C2F4 [P21/c] by HSE → calculated bandgap energy 6.4 eV
Ta₃VSb₁₂O₃₂ [P1, #1] by DD-r²SCANH with spin-orbit coupling → calculated bandgap energy 3.0 eV
LaBeB₅ [P4mm, #99] by HSE → calculated bandgap energy 0.0 eV
Cu₅TeS₃ [R3m, #160] by r²SCAN → calculated bandgap energy 0.0 eV
bismuth iodide [Cmcm, #63] by HSE → calculated bandgap energy 2.4 eV; vs experimental value: BiI3 (R-3): band gap = 1.67 eV
TlInTeO6 [P321] by HSE → calculated bandgap energy 2.1 eV
BaNiO2 [Cmcm] by r²SCAN+U → calculated bandgap energy 1.7 eV
germania [R-3, #148] by HSE → calculated bandgap energy 5.7 eV; vs experimental value: GeO2 (rutile, P42/mnm): band gap = 4.68 eV (10 K, optical absorption)
B₂TeF₆ [C2, #5] by HSE → calculated bandgap energy 2.0 eV
Sr₇LaMn₈Se₈O₄₈ [P1, #1] by r²SCAN+U → calculated bandgap energy 1.0 eV
BaAc₂Te₄ [I-42d, #122] by HSE → calculated bandgap energy 2.2 eV
Ni₅Al₄As₂ [P-3m1, #164] by r²SCAN → calculated bandgap energy 0.0 eV